Calculated properties

formula  symmetry  system  functional  maximum local spin moment [μB]  energy difference ΔE with respect to the unstrained lattice [meV/atom]  uniaxial stress (tension positive) [GPa]  measured
CrSiTe3  No. 148  +2.4% strain along [1-100], no Poisson relaxation  r2SCAN+D3(BJ)  3.342  4.932  2.325  unstrained CrSiTe3 (layered rhombohedral, R-3): ordered moment 2.86 μB (single crystal, for Cr, 2 K, dc magnetization)